Simulation summary

Formula & Symmetry & Case & Theory & Remark & Result & measured \\
\hline
cubic Ti3Te & No. 223 & uniaxial strain ∥ [001]: +2%, transverse dimensions constant & DFT (PBEsol) & - & calculated energy band gap 0.00 eV & - \\
tetragonal Pb2TaO4 & No. 139 & - & MACE-MPA-0 (machine-learned potential) & without LO-TO splitting & top zone-centre optical mode 515 cm^-1 & - \\
Ti2Rh4Ni2B & I4/mmm & +2% uniaxial strain along [110], other dimensions held & r2SCAN meta-GGA & - & density of states N(E) averaged over approximately EF ± 0.2 eV 0.658 states/eV per atom; E_strain 5.410 meV atom⁻¹; σ_uniaxial (tensile > 0) 6.675 GPa & - \\
Mo2FeGaN & P4/mmm & - & DFT (PBEsol) & - & bulk modulus 255 GPa & - \\
monoclinic C14H10Br2 & No. 14 & - & rVV10 & - & mean atomic volume 11.1 Å³ per atom & volume 11.83 Å³/atom (293 K, diffraction) \\
MgAg2SiS2Se2 & C2 & - & DFT-LDA & - & formation energy per atom -0.59 eV per atom & - \\
Ba5Bi2OSe & P4/mmm & - & MS-B86bl & - & formation energy per atom -1.58 eV per atom & - \\
triclinic C26H8Br2F14N2O4 & No. 2 & external pressure of 2 GPa & mBEEF & - & calculated energy band gap 1.99 eV & - \\
orthorhombic C4H6N2Te2Ge & No. 59 & external pressure of 1 GPa & rVV10 & - & calculated energy band gap 2.06 eV & - \\
tetragonal VRuCoGa & No. 99 & - & HSE06 hybrid DFT & - & lowest ω_opt(Γ) (< 0 if imaginary) 144.3 cm^-1 & - \\
tetragonal Ta3Si & No. 82 & - & PET-MAD-S 1.6 (machine-learned potential) & - & bulk modulus 175 GPa & - \\
ErSb2O4Cl & P4/mmm & - & r2SCAN+SOC & - & net spin moment 0.37 μB/atom & - \\
rhombohedral Sc2SiS & No. 166 & - & SevenNet-l3i5 (machine-learned potential) & - & formation energy per atom -1.30 eV per atom & - \\
monoclinic Ba2Cu2HfS5 & No. 12 & - & r2SCAN meta-GGA & - & formation energy per atom -1.68 eV per atom & - \\
rhombohedral KPb3 & No. 166 & - & PET-OMAD-S (machine-learned potential) & - & lowest ω_opt(Γ) (< 0 if imaginary) -35.82 cm^-1 & - \\
orthorhombic Zr3C2N & No. 71 & - & OFR2 & - & density of states N(E) averaged over approximately EF ± 0.2 eV 0.207 states/eV per atom & - \\